First-principles data

compound & space group & system & theory & remark & result & experiment \\
\hline
VTiTa₃N₅ & P3m1, No. 156 & - & r2SCAN+SOC & - & formation energy -1.4 eV per atom & - \\
AlCuY₂ & P4/mmm, No. 123 & - & HSE & - & elastic constant C13 49.40 GPa; elastic constant C33 110.4 GPa; elastic constant C44 50.97 GPa; Poisson's ratio (Hill average) 0.241; longitudinal speed of sound in a polycrystal 4.963 km/s; transverse speed of sound in a polycrystal 2.900 km/s & - \\
BiSnIn₂Pd & P3m1, No. 156 & - & optB88-vdW & - & lowest optical phonon at the zone centre (negative if imaginary) 47.38 cm⁻¹ & - \\
InZn₂AgSe₄ & I4̄2m, No. 121 & - & PET-OMat-S+D3(BJ) (machine-learned potential) & - & lowest optical phonon at the zone centre (negative if imaginary) 36.92 cm⁻¹ & - \\
Mg7ZnGe4 & P-43m & - & DFT-LDA & without LO-TO splitting & highest zone-center phonon frequency 341 cm⁻¹ & - \\
Ti₂NSb & P6₃/mmc, No. 194 & - & DFT-LDA & - & volume 14 Å³ per atom & - \\
InLiCs₂Cl₆ & P3̄m1, No. 164 & +1.5% uniaxial strain along [1-100], other dimensions held & r²SCAN & - & energy relative to the unstrained cell 0.556 meV/atom; uniaxial stress, positive in tension 0.402 GPa & - \\
AlB2-type chromium diboride & - & +0.75% shear strain between [1-100] and [11-20] & MACE-MPA-0 (machine-learned potential) & - & lowest optical phonon at the zone centre (negative if imaginary) 372.7 cm⁻¹ & - \\
Sn₄Cs₄Br₅Cl₇ & Pm, No. 6 & - & AM05 & - & formation energy -1.3 eV per atom & - \\
2H-cuprous aluminate & - & - & HSE & - & calculated band gap 3.5 eV & - \\
SnPb₂S₂Te & P3̄m1, No. 164 & - & DFT-LDA & - & calculated smallest direct gap 0.189 eV & - \\
TaNbAl6 & P4/mmm & on the lattice of TaNbW6 & HSE & - & calculated band gap 0.0 eV & - \\
Mg4NiCu & I422 & - & r²SCAN & - & lowest optical phonon at the zone centre (negative if imaginary) 100.0 cm⁻¹ & - \\
SiNbC₂ & I4₁/amd, No. 141 & - & PET-OMat-S (machine-learned potential) & - & volume 10 Å³ per atom & - \\
SnGe & C2/m & at 2 GPa & r²SCAN & - & density of states within about 0.2 eV of the Fermi level 0.009 states/eV per atom & - \\
LuLaS₃ & Cmcm, No. 63 & - & GGA-PBEsol & - & transverse speed of sound in a polycrystal 2.559 km/s; elastic Debye temperature 300.1 K & - \\
CdP2 & Pna21 & - & r²SCAN & - & lattice constant a 9.935 Å; lattice constant b 5.432 Å; lattice constant c 5.201 Å; density 4.127 g/cm³; mean distance to the nearest neighbour 2.299 Å; shortest distance from Cd to its first shell of neighbours 2.553 Å & a = 9.9, b = 5.408, c = 5.171 Å (diffraction, on the paper's own axes), density = 4.19 g/cm³ (α, single crystal, directly measured density) \\
NiHfSrAs₂ & I4̄m2, No. 119 & - & GGA-PBEsol & - & volume 21 Å³ per atom & - \\
GaV₄AgC₂ & P6̄m2, No. 187 & - & r²SCAN & - & volume 12 Å³ per atom & - \\
Mg2ZnCd2S2Te3 & Cm & - & DFT-LDA & - & hole mass (harmonic mean over directions) 0.495 m_e & - \\
CuBe₂ & Fd3̄m, No. 227 & - & N12 & - & formation energy -0.1 eV per atom & - \\
HfSH₂ & I4mm, No. 107 & - & PBEsol on HSE06 bands + SOC & - & electron mobility at 300 K (mean over directions) 156.9 cm²/(V s); electron mobility at 300 K (in the basal plane) 144.7 cm²/(V s); electron mobility at 300 K (along c) 181.4 cm²/(V s); hole mobility at 300 K (mean over directions) 330.8 cm²/(V s); hole mobility at 300 K (in the basal plane) 220.7 cm²/(V s); hole mobility at 300 K (along c) 551.0 cm²/(V s) & - \\
Ta4Zr & P-1 & - & r²SCAN & - & volume 19 Å³ per atom & - \\
cobalt mononitride & F4̄3m, No. 216 & - & r²SCAN & - & volume 9 Å³ per atom & - \\